Comparing methods with experiment: transverse speed of sound

### KCdSb (P4/nmm)
| source | value | notes |
|---|---|---|
| r2SCAN+D4 | 1.712 km/s | calculated |
| DFT (PBEsol) | 1.645 km/s | calculated |
| r2SCAN+rVV10 | 1.72 km/s | calculated |
| experiment | 1.565 km/s | tetragonal, ceramic, 300 K, ultrasonic echometer |

### SnS (Pnma)
| source | value | notes |
|---|---|---|
| DFT-LDA | 2.202 km/s | calculated |
| PET-MAD-S 1.6 (machine-learned potential) | 1.802 km/s | calculated |
| DFT (PBEsol) | 2.149 km/s | calculated |
| experiment | 1701 m/s, or 1.701 km/s | ultrasonic pulse echo |

### cubic perovskite KMgF3
| source | value | notes |
|---|---|---|
| DFT (PBE) | 3.784 km/s | calculated |
| r2SCAN meta-GGA | 4.077 km/s | calculated |
| DFT-LDA | 4.043 km/s | calculated |
| experiment | 3.938 km/s | perovskite, single crystal, 298 K, Hill average of single-crystal constants, ultrasonic pulse |
| experiment | 3.87 km/s | perovskite structure, polycrystal |
| experiment | 3.934 km/s | cubic perovskite, 293 K, Hill average of single-crystal elastic constants, ultrasonic pulse |

### fcc Pd
| source | value | notes |
|---|---|---|
| DFT-LDA | 2.13 km/s | calculated |
| r2SCAN+rVV10 | 1.95 km/s | calculated |
| DFT (PBEsol) | 2.091 km/s | calculated |
| experiment | 1900 m/s, or 1.9 km/s | fcc |
| experiment | 1.958 km/s | 298 K, quasi-isotropic |
| experiment | 1932 m/s, or 1.932 km/s | polycrystal, 293 K |

### Sb2Te3 (R-3m)
| source | value | notes |
|---|---|---|
| DFT-LDA | 2.113 km/s | calculated |
| SevenNet-l3i5+D3(BJ) (machine-learned potential) | 1.597 km/s | calculated |
| PBE+D3(BJ) | 1.977 km/s | calculated |
| experiment | 1.75 km/s | polycrystal, 300 K, resonant ultrasound |

### Yb (Fm-3m)
| source | value | notes |
|---|---|---|
| r2SCAN meta-GGA | 1.18 km/s | calculated |
| experiment | 1.12 km/s | - |
| experiment | 1.193 km/s | 293 K |

### spinel Co2TiO4 (Fd-3m)
| source | value | notes |
|---|---|---|
| PET-OMat-S (machine-learned potential) | 3.433 km/s | calculated |
| DFT (PBEsol) | 3.134 km/s | calculated |
| experiment | 3.56 km/s | spinel, polycrystal |

### Mg2GeO4 (Pnma)
| source | value | notes |
|---|---|---|
| r2SCAN meta-GGA | 4.29 km/s | calculated |
| experiment | 4.16 km/s | olivine structure, polycrystal, bulk density 4.038 g/cm3 |
| experiment | 4.22 km/s | polycrystal, 98.3% dense, 293 K, ultrasonic |
| experiment | 4.4 km/s | olivine structure, polycrystal, bulk density 4.028 g/cm3 |

### Pb (Fm-3m)
| source | value | notes |
|---|---|---|
| r2SCAN meta-GGA | 0.99 km/s | calculated |
| SCAN | 1.01 km/s | calculated |
| PBE+D3 | 1.07 km/s | calculated |
| experiment | 700 m/s, or 0.7 km/s | rolled |
| experiment | 0.86 km/s | 298 K |
| experiment | 710 m/s, or 0.71 km/s | fcc, 293 K |

### V5Si3 (I4/mcm)
| source | value | notes |
|---|---|---|
| DFT (PBEsol) | 4.843 km/s | calculated |
| r2SCAN meta-GGA | 4.88 km/s | calculated |
| experiment | 4.38 km/s | ultrasonic |

### EuF2 (Fm-3m)
| source | value | notes |
|---|---|---|
| r2SCAN meta-GGA | 2.26 km/s | calculated |
| experiment | 2.208 km/s | fluorite, 300 K, Hill average, ultrasonic pulse |

### rhombohedral LiNbO3 (R3c)
| source | value | notes |
|---|---|---|
| DFT-LDA | 3.996 km/s | calculated |
| r2SCAN meta-GGA | 3.8 km/s | calculated |
| DFT (PBEsol) | 3.789 km/s | calculated |
| experiment | 3600 m/s, or 3.6 km/s | single crystal, quasi-shear wave, about 5 deg from Z axis in Y-Z plane |
| experiment | 3.57 km/s | - |
| experiment | 3.777 km/s | trigonal, single crystal, 293 K, Hill average of single-crystal constants, adiabatic, resonance |

### alpha-Sm
| source | value | notes |
|---|---|---|
| DFT-LDA | 1.72 km/s | calculated |
| DFT (PBEsol) | 1.76 km/s | calculated |
| DFT (PBE) | 1.76 km/s | calculated |
| experiment | 1.64 km/s | - |

### rock-salt NaBr (Fm-3m)
| source | value | notes |
|---|---|---|
| DFT (PBEsol) | 1.929 km/s | calculated |
| DFT-LDA | 2.009 km/s | calculated |
| DFT (PBE) | 1.905 km/s | calculated |
| experiment | 1.912 km/s | NaCl structure, polycrystal, derived from elastic constants and density, VRH average |
| experiment | 1.89 km/s | at 298 K |

### bixbyite Lu2O3
| source | value | notes |
|---|---|---|
| r2SCAN meta-GGA | 2.8 km/s | calculated |
| experiment | 2.772 km/s | Mn2O3 type, polycrystal, 293 K, 96% dense, resonance |

### LaFe4Sb12 (Im-3)
| source | value | notes |
|---|---|---|
| DFT (PBE) | 2.7 km/s | calculated |
| DFT-LDA | 2.77 km/s | calculated |
| r2SCAN meta-GGA | 2.83 km/s | calculated |
| experiment | 2.71 km/s | skutterudite, 298 K, 99% dense |